Computed values

At the PBE+D3(BJ) level, the GaAlN2(100) surface [Pmn21, No. 31] (9.4-Å-thick slab) (remark: doubtful: it includes the strain energy of another functional's geometry) shows a surface energy per unit area of 2.4 J m-2. According to PET-OMat-S (machine-learned potential), FeMo2 [P-3m1] has a volume of 15 Å^3/atom. At the SCAN level, O substituting for C in Hf2CSi [Imm2] (1 in 8) shows an average DOS within approximately ±0.4 eV of the Fermi level of 0.549 states/eV per atom. According to WC, the GeSi5(11-20) surface [P3m1, No. 156] (7.8 Å layer with hydrogen surface passivation) has a conduction band minimum below the vacuum level of 3.6 eV. According to PBE+D3(BJ), a neutral vacant S site (Va_{S}) (next to 3 Hf) in HfSnS2Se2 [P3m1, No. 156] (24-atom supercell) has an average nearest-neighbor outward relaxation at the defect site of 0.076 Å and a maximum host-atom displacement of 0.076 Å. According to HSE06, a slab cut parallel to the (10-10) plane of chromium(II) telluride (CrTe) (approx. thickness 10 Å, S instead of the outermost Te) has a net magnetic moment μ of 2.0 μ_B/atom. At the PBEsol level, the (11-20) surface of ZrNb3C2N2 [P3m1] (7.7 Å film) shows a surface energy per unit area of 3.2 J m-2. At the PBE level, the Si2CGe(11-20) surface [R3m, No. 160] (5.0-Å-thick slab) shows an E_vac − E_F of 4.8 eV. At the PET-OMat-S (machine-learned potential) level, MoCoSi [F-43m, No. 216] shows a volume of 14 Å^3/atom. At the PET-OMat-S (machine-learned potential) level, In3PSb2 [Imm2, No. 44] shows a wavenumber of the lowest-lying optical phonon at the Brillouin zone centre (negative if imaginary) of 42.48 cm^-1. According to HSE06@PBE, the (110) surface of zinc-blende ZnSe [F-43m] (15.9 Å film) has a conduction band minimum below the vacuum level of 3.7 eV. In the lab, it shows an electron affinity of 4.12 eV ((110) face, photoemission ionisation energy minus band gap). At the LDA level, In replacing Si (In_{Si}) in C3Si [P3m1, No. 156] (1 out of 9) (remark: doubtful: it includes the strain energy of another functional's geometry) shows a substitution energy E_sub of 5.7 eV. At the HSE06 level, Sb replacing Si (Sb_{Si}) in GeSiO4 [I-4, No. 82] (1 out of 5) shows a computed max. energy gap near E_F of 3.094 eV, a computed HOMO-LUMO energy gap ΔE_HL of 1.325 eV, a total magnetic moment per cell of 1 μ_B and a highest spin magnetic moment among all atomic sites of 0.192 μ_B. At the PBE+D3(BJ) level, the CuSn4(010) surface [Ccce, No. 68] (18.1-Å-thick slab) shows an E_vac − E_F of 4.0 eV. According to TPSS, Mg3Zn2CdTe6 [P31m, No. 157] has an electron effective mass of 0.13 m0. According to r2SCAN, the (10-10) surface of hcp Au [P63/mmc] (15.1 Å film) has an E_vac − E_F of 5.2 eV. In the lab, Au (Fm-3m) shows a work function of 5.1 eV (approximate).